Simulation summary

compound & space group & observed & theory & remark & calculated band gap [eV] \\
\hline
Sm2WSiO8 & I-4m2 & - & r2SCAN meta-GGA & 4f levels left out & 2.7 \\
FN$_{3}$Na$_{2}$ & R-3m, no. 166 & - & r2SCAN meta-GGA & - & 4.5 \\
CsHg$_{2}$NaS$_{3}$ & Pmm2, no. 25 & - & G0W0 with spin-orbit coupling & - & 1.9 \\
Cl$_{6}$Rb$_{3}$Y & R-3, no. 148 & - & r2SCAN0 & - & 7.6 \\
PbCu2O2 & P21/c & PbCu2O2 (C2/c): band gap 1.7 eV (powder, optical measurement) & HSE06 hybrid DFT & - & 2.1 \\
CaI2 & P-3m1 & band gap 6.0 eV & HSE06 hybrid DFT & - & 4.5 \\
FeMnN$_{2}$ & F-43m, no. 216 & - & r2SCAN meta-GGA & - & 0.0 \\
Ba$_{2}$CoSe$_{6}$Ta & Pnnm, no. 58 & - & HSE06 hybrid DFT & - & 0.6 \\
ThCr2Si2-type LuIr2Si2 & I4/mmm & - & r2SCAN meta-GGA & - & 0.0 \\
Cs$_{2}$InTe$_{4}$Tl & I-42m, no. 121 & - & r2SCAN+rVV10 & - & 0.9 \\
BiGeO$_{6}$Sb & P312, no. 149 & - & HSE06 hybrid DFT & - & 3.8 \\
K2BiAs & P212121 & - & HSE06 hybrid DFT & - & 1.0 \\